Au3In (space group Fmmm) by MACE-MPA-0 (machine-learned potential) -> volume 19.0 Å³ per atom [observed: Au3In (Pmmn): volume 17.98 Å³/atom (diffraction)]
RhIn4 (space group P4/mmm, no. 123) by DFT-PBEsol -> volume 23.7 Å³ per atom
full-Heusler TiRu2Si by DFT-PBEsol -> volume 13.1 Å³ per atom
Si4AsN3O2 (space group P1, no. 1) by DFT-HSE06 -> volume 13.4 Å³ per atom
FrAuSe (space group Cmcm, no. 63) by DFT-PBEsol -> volume 36.9 Å³ per atom
Mg2CuInS4 (space group I-42m, no. 121) by DFT-PBEsol -> volume 21.6 Å³ per atom
CaRu2S5O (space group Cm, no. 8) by SevenNet-0 (machine-learned potential) -> volume 17.8 Å³ per atom
TiNb3Si2 (space group Fmm2, no. 42) by DFT-PBEsol -> volume 15.7 Å³ per atom
Ru3PtNi2 (space group Pmma, no. 51) by DFT-PBEsol -> volume 12.7 Å³ per atom
BaRhIrSn2 (space group I-4m2) by DFT-PBEsol -> volume 23.3 Å³ per atom
Y4N2STeSe (space group Cm, no. 8) by DFT-r2SCAN -> volume 23.2 Å³ per atom
MoIr6Ga (space group P4/mmm, no. 123) by DFT-r2SCAN -> volume 14.3 Å³ per atom
Hf4AgAu3Cu16 (space group P-43m, no. 215) by MACE-MPA-0 (machine-learned potential) -> volume 14.0 Å³ per atom
In2Se (space group P63/mmc, no. 194) by DFT-PBEsol -> volume 26.9 Å³ per atom
La2Pt2Sn (space group P2/m, no. 10) by MACE-MPA-0 (machine-learned potential) (remark: doubtful: it relaxed to a cell whose proportions differ from the given one's by over 8%) -> volume 25.5 Å³ per atom
VCr (space group Cmmm, no. 65) by PET-MAD-S 1.6 (machine-learned potential) -> volume 12.3 Å³ per atom
Mg2PtAl (space group P63/mmc, no. 194) by DFT-PBEsol -> volume 17.6 Å³ per atom
Ge2SnSiC6 (space group Cm) by DFT-r2SCAN -> volume 11.0 Å³ per atom
AgBC4P4 (space group P-43m, no. 215) by TPSS -> volume 28.2 Å³ per atom
wurtzite InSb by DFT-r2SCAN -> volume 35.2 Å³ per atom [observed: InSb (F-43m): volume 33.98 Å³/atom (diffraction)]
Ta3Ru3GeSi2 (space group P-62m, no. 189) by PET-MAD-S 1.6 (machine-learned potential) -> volume 14.8 Å³ per atom
Sr3TiAl2O9 (space group P-3m1, no. 164) by DFT-PBEsol -> volume 11.2 Å³ per atom
Ag2Al (space group C2/m, no. 12) by PET-OMat-S (machine-learned potential) -> volume 17.0 Å³ per atom
Hf4IrAs (space group P4/mcc, no. 124) by r2SCAN+rVV10 -> volume 19.3 Å³ per atom